Volume: calculated and measured

SrSbF5 (Pbcm)
- calculated, r2SCAN: 15.47 Å³/atom
- calculated, r2SCAN+rVV10: 15.09 Å³/atom
- calculated, the RPA on the volume (on r2SCAN's orbitals): 15.3 Å³/atom
- experiment: 15.55 Å³/atom (diffraction)

C6H4BrNO2 (P21/c)
- calculated, r2SCAN+rVV10: 10.93 Å³/atom
- experiment: 11.62 Å³/atom (120 K, diffraction)
- experiment: 11.79 Å³/atom (150 K, diffraction)

Pr5C2Br9 (P21/c)
- calculated, r2SCAN+rVV10: 29.94 Å³/atom
- experiment: 29.50 Å³/atom (diffraction)

Au3Zn (Cmce)
- calculated, r2SCAN: 16.62 Å³/atom
- calculated, r2SCAN+rVV10: 16.34 Å³/atom
- calculated, PBE: 17.11 Å³/atom
- experiment: 16.26 Å³/atom (diffraction)

Gd2CCl2 (P-3m1)
- calculated, PBE: 25.18 Å³/atom
- experiment: 23.20 Å³/atom (diffraction)

Ba2CuO2I (P21/m)
- calculated, r2SCAN+rVV10: 27.88 Å³/atom
- calculated, r2SCAN+U+rVV10: 27.83 Å³/atom
- calculated, r2SCAN: 28.53 Å³/atom
- calculated, HSE06: 28.73 Å³/atom
- experiment: 28.10 Å³/atom (diffraction)

Cu2CoO3 (Pmmn)
- calculated, PBE+U: 10.72 Å³/atom
- calculated, r2SCAN+U: 10.14 Å³/atom
- calculated, r2SCAN+U+rVV10: 9.95 Å³/atom
- calculated, r2SCAN: 10.06 Å³/atom
- experiment: 9.98 Å³/atom (diffraction)

C6H8Be2F6N4 (C2/c)
- calculated, r2SCAN+rVV10: 8.75 Å³/atom
- experiment: 9.22 Å³/atom (223 K, diffraction)

SrNiGe (Pnma)
- calculated, r2SCAN: 22.54 Å³/atom
- calculated, PBE: 22.85 Å³/atom
- experiment: 22.71 Å³/atom (293 K, diffraction)

TiCoSn (F-43m)
- calculated, PBE: 17.58 Å³/atom
- calculated, HSE06: 18.02 Å³/atom
- calculated, r2SCAN: 17.41 Å³/atom
- calculated, PBE0: 17.95 Å³/atom
- calculated, HSE06+D3: 16.79 Å³/atom
- calculated, LAK: 18.72 Å³/atom
- calculated, LDA: 16.37 Å³/atom
- calculated, PBEsol: 16.87 Å³/atom
- experiment: 18.08 Å³/atom (diffraction)
- experiment: 17.97 Å³/atom (diffraction)

Ba3Ge2N2 (P21/m)
- calculated, r2SCAN+rVV10: 25.58 Å³/atom
- calculated, PBE: 26.36 Å³/atom
- calculated, r2SCAN: 26.04 Å³/atom
- experiment: 25.83 Å³/atom (diffraction)

CaMgSi (Pnma)
- calculated, LDA: 21.5 Å³/atom
- calculated, BLYP: 23.55 Å³/atom
- calculated, r2SCAN: 22.8 Å³/atom
- calculated, vdW-DF3-opt2: 22.39 Å³/atom
- calculated, HSE06: 22.82 Å³/atom
- calculated, vdW-DF-cx: 22.48 Å³/atom
- calculated, PBE0: 22.78 Å³/atom
- calculated, PET-OMat-S (machine-learned potential): 22.88 Å³/atom
- experiment: 22.93 Å³/atom (296 K, diffraction)
- experiment: 22.68 Å³/atom (100 K, diffraction)